DFT results

## RuCoNiAl6 (P3m1)
MACE-MPA-0 (machine-learned potential) results
heat of formation: -0.36 eV/atom

## B-Nb2O5, -1.6% strain applied along the [010] axis
DFT-r2SCAN results
conduction-band effective mass: 1.23 mₑ
observed: unstrained Nb2O5 (phase not stated): electron mass = 3 m_e (density-of-states)

## As1 Ba1 Cd1 F1 (P4/nmm)
DFT-PBEsol results
remark: without LO-TO splitting
highest phonon wavenumber at q = 0 (without LO–TO splitting): 250 cm-1

## C2 Cd2 Co3 Fe3 (P4mm)
DFT-PBE results
remark: doubtful: it includes the strain energy of another functional's geometry
heat of formation: 0.15 eV/atom

## O2 Si1 (I4/mmm), -3% strain applied along the [100] axis
DFT-PBEsol results
E_strained − E_unstrained: 0.338 meV atom⁻¹
uniaxial stress σ (positive in tension): -0.423 GPa

## Ga1 Ge2 V1 (R3m), under an applied pressure of 2 GPa
PBE+D3(BJ) results
average DOS within approximately ±0.2 eV of the Fermi level: 0.696 states/eV per atom
avg. Fermi velocity vF: 4.324 10⁵ m/s

## Ge1 O4 Ti1 (Pmmm), fixed SnGeO4 cell
DFT-PBE results
conduction-band effective mass: 0.26 mₑ

## Co1 Fe1 (Cmmm), -0.5% strain applied along the [001] axis
DFT-PBEsol results
volume: 10.9 Å³ per atom
observed: unstrained Co1 Fe1 (Pm-3m): volume = 11.66 Å³/atom (diffraction)

## Ba1 Fe4 O6 (C2/m)
DFT-r2SCAN results
largest single-site spin moment (m_max): 3.820 μ_B

## ordered Sb2Se1.5Te1.5, two-dimensional crystal, +4.5% equibiaxial in-plane strain
DFT-PBEsol results
computed energy gap: 0.23 eV

## Ag1 Li7 O4 (R-3m)
DFT-PBE results
heat of formation: -1.42 eV/atom

## Au8 O3 S1 (P-42m), (001) plane strained biaxially by +1.6%, remaining dimensions unchanged
DFT-PBEsol results
mh* (harmonic average over directions): 0.293 mₑ
E_strained − E_unstrained: 5.958 meV atom⁻¹
average in-plane normal stress (+ tensile, − compressive): 3.166 GPa

## Al2 Cu1 Rh1 (P4/mmm)
PET-OMat-S (machine-learned potential) results
heat of formation: -0.64 eV/atom

## Eu1 Hf1 K1 O6 W1 (F-43m)
DFT-PBEsol results
volume: 12.9 Å³ per atom

## Re1 S2 Se2 W1 (P3m1)
PBE+D3(BJ) results
mass density: 9.033 g cm⁻³
average nearest-neighbor distance: 2.456 angstrom
unit-cell edge length a: 3.170 angstrom
unit-cell edge length c: 25.01 angstrom
average of the 6 shortest interatomic distances from the W site: 2.439 angstrom

## ordered W0.5Mo0.5S1.5Te0.5 (Imm2), (010) plane strained biaxially by -2.25%, remaining dimensions unchanged
MACE-MPA-0+D3(BJ) (machine-learned potential) results
E_strained − E_unstrained: 17.25 meV atom⁻¹
average in-plane normal stress (+ tensile, − compressive): -6.675 GPa

## Na2 O2 Pt1 (Immm), +0.5% strain applied along the [001] axis
DFT-PBE results
unit-cell edge length a: 3.171 angstrom
b: 4.637 angstrom
unit-cell edge length c: 9.631 angstrom
mass density: 6.403 g cm⁻³
average nearest-neighbor distance: 2.180 angstrom
smallest first-neighbour distance of oxygen: 2.069 angstrom
observed: Na2 O2 Pt1 (Immm): a = 3.119, b = 4.585, c = 9.588 Å (diffraction, on the paper's own axes)

## ordered K0.5Li0.5Ta0.75Nb0.25O3 (R3)
SevenNet-0 (machine-learned potential) results
volume: 12.8 Å³ per atom

## Be1 Cd4 Te8 Zn3 (Pm)
PBE0@PBE results
computed energy gap: 2.71 eV

## cubic TlBr (Pm-3m)
DFT-r2SCAN results
volume: 31.8 Å³ per atom
observed: volume = 31.52 Å³/atom (diffraction)

## Na1 O5 V2 (Pmmn), relaxed from the Pmn2_1 phase
DFT-PBE results
remark: doubtful: it includes the strain energy of another functional's geometry
total energy with respect to the Cmcm structure: -19.32 meV atom⁻¹

## Cr1 Ge3 La1 (P63/mmc), +1.5% strain applied along the [11-20] axis
DFT-PBE results
unit-cell edge length a: 6.219 angstrom
unit-cell edge length c: 5.739 angstrom
mass density: 7.001 g cm⁻³
average nearest-neighbor distance: 2.638 angstrom
smallest first-neighbour distance of chromium: 2.509 angstrom
longest Cr bond length in the first coordination shell: 2.525 angstrom
observed: unstrained Cr1 Ge3 La1 (hexagonal perovskite, P63/mmc): a = 6.169, c = 5.752 Å (5 K, neutron powder diffraction)

## O6 Pb1 Sn1 Sr1 Zr1 (Pm)
DFT-PBE results
conduction-band effective mass: 0.44 mₑ

## In1 N2 Y1 (P4/nmm)
DFT-PBE results
computed energy gap: 0.75 eV